Simulation summary

| formula | space group | system | method | remark | volume per atom [Å³ per atom] | observed |
|---|---|---|---|---|---|---|
| MgO2Sn | P4mm | at a pressure of 2 GPa | PBEsol+D3 | doubtful: it relaxed to a cell whose proportions differ from the given one's by over 8% | 16 | - |
| TaSi3C4 | Pm | at 3 GPa | GFN1-xTB (tight binding) | - | 12 | - |
| MoNbS2Se2 | P-6m2 | under biaxial strain of +1.5% in the (0001) plane | PBE+D3(BJ) | - | 20 | - |
| strontium tin oxide | P4/mbm | - | LDA | - | 13 | SrSnO3 (Pnma): volume 13.13 Å³/atom (diffraction) |
| Cl2Na4Te2Zn | I4/mmm | - | SevenNet-l3i5 (machine-learned potential) | - | 28 | - |
| MgNa6O4 | P63mc | - | MACE-MPA-0 (machine-learned potential) | - | 14 | - |
| NiAs-type nickel sulphide | - | - | RPBE | - | 14 | volume 13.71 Å³/atom (300 K, diffraction) |
| zinc telluride | - | uniaxial [110] strain of -3% | PBE | - | 29 | unstrained ZnTe (F-43m): volume 28.22 Å³/atom (diffraction) |
| In6AlAs3Sb4 | Cm | at 0.5 GPa | PET-OMAD-S (machine-learned potential) | - | 31 | - |
| MgO4Zn3 | Imm2 | - | SevenNet-0 (machine-learned potential) | - | 12 | - |
| BeTe4Zn3 | Cm | - | MACE-MPA-0 (machine-learned potential) | - | 28 | - |
| MoSe8V2W | P-6m2 | - | rev-vdW-DF2 | - | 20 | - |
| P8Si3Sn3 | P-6 | at a pressure of 2 GPa | PET-OMat-S (machine-learned potential) | - | 25 | - |
| Sb4S3Se3 | Pm | - | PBE+D3(BJ) | - | 25 | - |
| MnMoN | Fdd2 | - | PET-OMat-S (machine-learned potential) | - | 11 | - |
| B2GaN2P | Cm | at a pressure of 10 GPa | rev-vdW-DF2 | - | 11 | - |
| yttrium orthochromite | R-3c | under biaxial strain of -0.5% in the (0001) plane | PBE | - | 11 | - |
| FeMnO6Sc2 | R3 | - | PET-OMat-S (machine-learned potential) | - | 11 | - |
| C3GeSn4 | P3m1 | - | rVV10 | - | 20 | - |
| Al2AsP | P3m1 | uniaxial [11-20] strain of +1.5% | r2SCAN | - | 22 | - |
| gold | - | at a pressure of 12 GPa | PET-OMAD-S (machine-learned potential) | - | 16 | Au (Fm-3m) at ambient pressure: volume 16.88 Å³/atom (293 K, diffraction) |
| H2KLiO2 | P-4m2 | - | PBEsol | - | 11 | - |
| Ga3InS2Se2 | P3m1 | under biaxial strain of -1.5% in the (0001) plane | MACE-MPA-0+D3(BJ) (machine-learned potential) | - | 24 | - |
| Bi4AsO4I | C2/m | +2.25% uniaxial strain along [100] | PBEsol | - | 20 | - |
| B20 cobalt monogermanide | - | - | SevenNet-l3i5 (machine-learned potential) | - | 13 | - |
| HfSnO4 | Cmmm | +1% biaxial strain in the (001) plane | PBEsol | - | 13 | - |
| GeO4Ti | P-3m1 | at a pressure of 2 GPa | PBE | - | 23 | - |
| Ga3NP2 | Cc | uniaxial [100] strain of +1% | PET-MAD-S 1.6 (machine-learned potential) | - | 17 | - |
| Ga4SSe2Te | R3m | - | PBE+D3(BJ) | - | 25 | - |
| CoNi2Ru3Si3 | I-4m2 | - | PBEsol | - | 13 | - |
| Ge3S4Sn | C2/m | under biaxial strain of -1% in the (001) plane | LDA | - | 20 | - |
| As3In4P | P3m1 | - | GFN1-xTB (tight binding) | - | 28 | - |